DFT results

In experiments on the (0001) surface of Ru (P63/mmc), the work function is 5.51 eV ((0001) face). According to PBE, a (0001)-oriented Ru surface (thickness t = 8.6 Å) has an E$_{vac}$ − E$_F$ of 4.97 eV.

According to PET-OMat-S (machine-learned potential), chalcopyrite MgGeP$_2$ has a K$_0$ of 63 GPa.